Simulation summary

r2SCAN run on η-Sn4Au (Ccce), (001) slab, 6.6-Å-thick slab finished: calculated band gap = 0.00 eV
HSE03 run on SnPbCs2I6 (P4/mmm) finished: calculated band gap = 0.78 eV; vs lab value: CsPb0.5Sn0.5I3 (alloy, Pnma): band gap 1.34 eV (film, optical absorption)
GLLB-SC run on wurtzite GaAs (P63mc), (11-20) surface, 6.0 Å film finished: calculated band gap = 1.70 eV; vs lab value: bulk GaAs (phase not stated): band gap 1.4 eV (n+ layer, rounded value)
PBEsol run on Hg2AsI (R3m), (11-20) slab, 9.0-Å-thick slab finished: calculated band gap = 1.34 eV
r2SCAN run on NbTa2C3 (P-3m1), (10-10) slab, 11.0-Å-thick slab finished: calculated band gap = 0.00 eV
HSE06@PBE run on epsilon-InSe (P-6m2), sheet, 1 layer finished: calculated band gap = 2.38 eV; vs lab value: InSe (P-6m2): optical gap 1.9 eV (film, 2 layers, 300 K, photoluminescence)
PBE0@PBE run on AlGaInAs3 (Imm2), (010) slab, 6.2-Å-thick slab finished: calculated band gap = 1.58 eV
PBE run on ScCdInO4 (R3m), (11-20) surface, 7.0 Å film finished: calculated band gap = 1.47 eV
HSE06 run on PtS2 (platinum disulphide) (P-3m1), two-dimensional crystal, 1L finished: calculated band gap = 2.72 eV; vs lab value: PtS2 (1T layered, P-3m1): band gap 1.03 eV (few layers, film, 3.8 nm, 77 K, STS)
PBE run on CoFeCd2Br8, two-dimensional crystal finished: calculated band gap = 0.00 eV
HSE06@PBE run on LiNbO3 (lithium metaniobate), (10-11)-oriented slab, thickness ~9 Å, Se replacing the outermost O atoms finished: calculated band gap = 3.40 eV
PBE0@PBE run on ZnK4As2 (R-3m), (11-20) slab, 14.2-Å-thick slab finished: calculated band gap = 1.65 eV
HSE06 run on ilmenite sodium metabismuthate finished: calculated band gap = 2.62 eV; vs lab value: band gap 2.53 eV
HSE06 run on Al3PN2 (Cmc21), (110) slab, 15.1-Å-thick slab finished: calculated band gap = 3.33 eV
PBEsol run on LiMnVO4 (Cmcm) (remark: not the ground state) finished: calculated band gap = 0.40 eV
HSE06@PBE run on wurtzite aluminum monophosphide, (11-20) slab, 5.8-Å-thick slab finished: calculated band gap = 2.02 eV; vs lab value: bulk AlP (F-43m): band gap 2.45 eV (300 K, indirect absorption edge)